DFT results

At the r2SCAN level, Fe4 Ni5 S8 in F-43m, #216 shows a site magnetic moment (max.) of 3.00 μ_B, a magnetization of 0.04 T and a magnitude of the spin polarisation of the Fermi-level density of states of 20 %.
At the r2SCAN level, Li4Ni2Pt3Ge in R-3m shows a volumetric mass density of 11.11 g cm⁻³, a cohesion energy of 4.10 eV per atom and a D(EF) of 0.24 per eV per atom.
According to r2SCANh, H1 Lu3 O10 Ta2 in Pc, #7 has a ΔEf of -3.35 eV per atom.
At the PBE force theorem, Monte Carlo level, Co3 Fe3 Si2 in P-4m2, #115 (transition: Curie) shows a force-theorem Curie point of 1121 K.
According to PBE, B2 H8 K1 P1 in Imm2, #44 has an average volume per atom of 12.6 Å³/atom.
At the r2SCAN+U level, Lu2NiMnO6 in R3 shows an average volume per atom of 11.0 Å³/atom.
At the r2SCAN+rVV10 level, F4 Li6 O1 in R-3m, #166 shows an average volume per atom of 9.0 Å³/atom.
At the r2SCAN level, Cl6 K2 Nb1 in P21/c, #14 shows a spin polarisation of the current along its most favourable direction of 0.0 %, a max. AM spin splitting of 0.00 eV, an average altermagnetic (AM) splitting of opposite-spin bands of 0.000 eV and an E(lowest non-altermagnetic order) − E(lowest altermagnetic order) of -1.3 meV per magnetic atom.
According to r2SCAN+rVV10, Cu2ICl in P-4m2 has an average volume per atom of 22.7 Å³/atom.
At the r2SCAN level, Li5 Pt3 in R-3m, #166 shows a ΔEf of -0.53 eV per atom.
According to r2SCAN+rVV10, LaO(O3) in Pcca has a volumetric mass density of 4.90 g cm⁻³, a decomposition energy ΔEd (compound minus competing phases) of 146 meV per atom and a cohesion energy of 4.92 eV per atom.
According to PBE, Ca2 Cd1 Sb2 in Pnma, #62 has an average volume per atom of 30.2 Å³/atom. Experiment gives it a volume of 29.25 Å³/atom (120 K, diffraction).